Calculated properties

Li4ScNbN4 (space group P2/m) by PBEsol => V/N 9 A^3/atom
Mo2SSe2Te (space group P3m1), -2.25% uniaxial strain along [0001] by MACE-MPA-0+D3(BJ) (machine-learned potential) => V/N 20 A^3/atom
CoNi3Al4 (space group P4/mmm, No. 123) by MEAM (force field) => V/N 12 A^3/atom
TiFeO3 (space group R3c) by PBE (remark: not the ground state) => V/N 11 A^3/atom; vs measured: TiFeO3 (R-3): volume = 10.53 Å³/atom (diffraction)
RhCo (space group Imma, No. 74) by MACE-MPA-0 (machine-learned potential) => V/N 13 A^3/atom
BaInO2I (space group Cmcm, No. 63) by SevenNet-0 (machine-learned potential) => V/N 27 A^3/atom
HgZnBiCl (space group P3m1, No. 156) by LDA => V/N 30 A^3/atom
CSi7 (space group R3m) by PET-OMat-S (machine-learned potential) => V/N 18 A^3/atom
In4GaSb5 (space group R3m, No. 160), +1% uniaxial strain along [11-20] by PET-OMAD-S (machine-learned potential) => V/N 34 A^3/atom
MgZn5O6 (space group P3m1, No. 156) by MACE-MPA-0 (machine-learned potential) => V/N 12 A^3/atom
GaAl5P5N (space group Cm, No. 8) by PBE => V/N 19 A^3/atom
TaSbO5 (space group Pm, No. 6) by PET-OMat-S (machine-learned potential) => V/N 14 A^3/atom